Calculated properties

ordered ZnSe₀.₄Te₀.₆ (R3m) | GGA-PBEsol (remark: without LO-TO splitting) | highest phonon wavenumber at q = 0 (without LO–TO splitting): 224 cm⁻¹
RbMgAgTe₂ (I4̄m2) | DD-RSH-CAM | computed electronic band gap: 2.85 eV
Zr₂MoC₂N (P3̄m1) | AM05 | D(E) averaged from about 0.2 eV below to about 0.2 eV above E_F: 0.347 states/eV per atom
InGa₂Al₃Sb₆ (P3m1) | vdW-DF3-opt2 | cell volume per atom: 30.4 Å³/atom
Ta₃W₄Ti (Pmm2) | GGA-PBEsol | E_form: 0.07 eV per atom
Ga₂AlSb₃ (I4̄m2), uniaxially strained by +2.4% along [100] | PET-OMat-S (machine-learned potential) | directionally averaged lattice thermal conductivity κ_L at 300 K: 24.30 W m⁻¹ K⁻¹ | κ_L perpendicular to c at 300 K: 25.92 W m⁻¹ K⁻¹ | isotopically pure lattice thermal conductivity κ_pure at 300 K, averaged over x, y and z: 24.65 W m⁻¹ K⁻¹
Ga₇P₂As₄Sb (R3m) | PET-OMAD-S (machine-learned potential) | lowest zone-center optical phonon frequency (negative if imaginary): 30.74 cm⁻¹ | directionally averaged lattice thermal conductivity κ_L at 300 K: 15.70 W m⁻¹ K⁻¹ | κ_L perpendicular to c at 300 K: 17.92 W m⁻¹ K⁻¹ | κ_L along the c axis at 300 K: 11.26 W m⁻¹ K⁻¹ | isotopically pure lattice thermal conductivity κ_pure at 300 K, averaged over x, y and z: 15.97 W m⁻¹ K⁻¹
KBiSe2 (R3m), at 6 GPa | HSE | computed electronic band gap: 1.77 eV [observed: KBiSe2 (R-3m) at ambient pressure: band gap 1.09 eV (powder, diffuse reflectance)]
Au2InGaS4 (I-4) | HLE17 | harmonic average of the effective mass of holes over crystal directions: 0.325 mₑ
Cu2ZnGeS2Te2 (Fmm2), at 4 GPa | r²SCAN+SOC | cell volume per atom: 21.4 Å³/atom
Fr₂MoAgI₆ (Fm3̄m) | GGA-PBEsol | cell volume per atom: 38.0 Å³/atom
Sn3C5 (P-43m) | LDA | cell volume per atom: 12.3 Å³/atom